Formula & Symmetry & System & Method & Result & experiment \\
\hline
NaIrSe2 & R-3m & - & DFT (PBEsol) & hole effective mass (harmonic mean over directions) 0.951 m₀; shear modulus (VRH average) 29.72 GPa; Young's modulus (Voigt–Reuss–Hill average) 76.52 GPa; elastic stiffness coefficient c$_{11}$ 149.7 GPa; elastic stiffness coefficient c$_{12}$ 50.52 GPa & - \\
Ti$_{2}$Se & P6$_{3}$/mmc, hexagonal & -2.4% biaxial strain in the (0001) plane & hybrid DFT (HSE06) & theoretical band gap 0.0 eV & - \\
YZn2 & Imma & - & hybrid DFT (HSE06) & DOS near E$_{F}$ (about ±0.4 eV) 0.497 states/eV per atom; shear modulus (VRH average) 44.76 GPa; Young's modulus (Voigt–Reuss–Hill average) 109.8 GPa; highest zone-center phonon frequency of the computed cell 195.6 1/cm; polycrystalline Poisson's ratio ν (Hill average) 0.227; polycrystalline P-wave velocity 4.601 km/s & - \\
BAl$_{6}$N$_{6}$As & R3m, rhombohedral & - & PET-OMAD-S (machine-learned potential) & formation energy per atom -1.0 eV per atom & - \\
SrZn$_{2}$As$_{2}$ & P$\bar{3}$m1, trigonal & - & hybrid DFT (HSE06) & theoretical E$_{g}$ (direct) 1.179 eV & - \\
Nb$_{3}$Ru & Fm$\bar{3}$m, cubic & - & PET-OMAD-S (machine-learned potential) & polycrystalline P-wave velocity 5.577 km/s; polycrystalline shear wave velocity 2.793 km/s; Debye temperature from elastic constants 368.2 K & - \\
Ba$_{2}$Zn$_{2}$SiIn & P$\bar{6}$m2, hexagonal & - & hybrid DFT (HSE06) & theoretical band gap 0.0 eV & - \\
MoRuNi$_{2}$ & Pmm2, orthorhombic & - & MACE-MPA-0 (machine-learned potential) & mean atomic volume 13 A^3/atom & - \\
RuB2-type osmium diboride & - & at 3 GPa & DFT (r2SCAN) & mean atomic volume 9 A^3/atom & OsB2 (Pmmn) at ambient pressure: volume 9.14 Å³/atom (diffraction) \\
SrLi2Al3 & P6/mmm & - & DFT (r2SCAN) & lowest optical-branch frequency at the BZ center (negative for an imaginary mode) 114.0 1/cm & - \\
Na$_{2}$Ag$_{3}$Br$_{5}$ & C2/m, monoclinic & - & evGW0@r²SCAN & theoretical E$_{g}$ (direct) 3.508 eV & - \\
Pt$_{2}$AgB & R3m, rhombohedral & - & DFT (r2SCAN) & mean atomic volume 14 A^3/atom & - \\